First-principles data

According to HSE06, N2 Rb1 V1 [Fd-3m] has a calculated Eg^dir of 1.324 eV.
According to HSE06, N2 S1 Te2 Y4 [C2/m] (+1.6% [001] uniaxial strain, lateral dimensions fixed) has a calculated Eg^dir of 1.768 eV, a ΔE vs. the undeformed cell of 1.408 meV per atom and an applied uniaxial stress (σ > 0 for tension) of 1.260 GPa.
According to PBEsol0, I5 In4 Na1 [R-3m] has a calculated Eg^dir of 2.311 eV, a VRH shear modulus G of 6.78 GPa, a Young's modulus (Voigt–Reuss–Hill average) of 17.97 GPa, a single-crystal elastic constant C11 of 25.10 GPa, a single-crystal elastic constant C12 of 10.18 GPa and a single-crystal elastic constant C13 of 15.44 GPa.
According to rev-vdW-DF2, O5 Pb3 Si1 [I4/mcm] (fixed Ba3SiO5 cell) has a calculated Eg^dir of 1.854 eV.
According to CAM-B3LYP, Hf2 O8 Ti1 Zr1 [C2/m] has a calculated Eg^dir of 7.275 eV.
At the RS-DDH level, Cu2 Lu1 O2 Sc1 Se2 [P4mm] (-1.5% [110] uniaxial strain) shows a calculated Eg^dir of 2.092 eV and a median of the optical transition energies of 6.079 eV.
At the DSH level, As2 Ba1 Ca2 O1 Sr1 [I4mm] shows a calculated Eg^dir of 1.618 eV.
At the GW (G0W0@r2SCAN) level, Ca3 O1 Si1 [Imma] shows a calculated Eg^dir of 0.959 eV. Experiment gives it a band gap of 0.87 eV (powder, diffuse reflectance).